rev-vdW-DF2 run on BrIPb [P3m1, no. 156], two-dimensional crystal, 2 monolayers finished: average nearest-neighbor distance ⟨d_NN⟩ = 3.125 Å, separation of the outermost nuclei along the surface normal = 10.29 Å, average interlayer spacing = 6.704 Å
PBEsol run on LaRu2As2 [I4/mmm], (100) surface, 8.4 Å film finished: theoretical VBM–CBM gap = 0.00 eV; vs expt.: bulk LaRu2As2 (I4/mmm): band gap 0 eV (a metal, no gap)
optB88-vdW run on SnSSe [P2/m], sheet, 3 layers finished: theoretical VBM–CBM gap = 0.74 eV; vs expt.: SnSSe (alloy, P-3m1): band gap 1.59 eV (nanostructure, diffuse reflectance)
PBE run on Fe3Ni2 [Fmmm] (remark: without LO-TO splitting) finished: highest-frequency Γ mode without LO–TO splitting = 299 cm⁻¹
SevenNet-0 (machine-learned potential) run on Sr2HfNbO6 [P21/c] finished: Hill shear modulus = 57.32 GPa, Young's modulus (Voigt–Reuss–Hill average) = 152.7 GPa, highest zone-center phonon frequency of the computed cell = 688.0 cm⁻¹, energy of mixing ΔE_mix (reference states: SrHfO₃ and SrNbO₃, both in space group Pnma) = 42.90 meV atom⁻¹, ν_VRH = 0.332, longitudinal sound velocity v_l (polycrystalline) = 5.890 km s⁻¹
HSE06@PBE run on ordered Sn₀.₅Ge₀.₅S [Pmc2₁, no. 26], two-dimensional crystal, 3 monolayers finished: theoretical direct gap E_g,dir = 1.723 eV
PW91 run on ordered GeSe₀.₅S₁.₅ [C2, no. 5] (remark: doubtful: it includes the strain energy of another functional's geometry) finished: energy of mixing ΔE_mix (reference states: GeSe₂ and GeS₂, both in space group I4̄2d) = 2.147 meV atom⁻¹
r2SCAN run on VCrF6 [R-3] finished: mean atomic volume = 11.9 Å³ per atom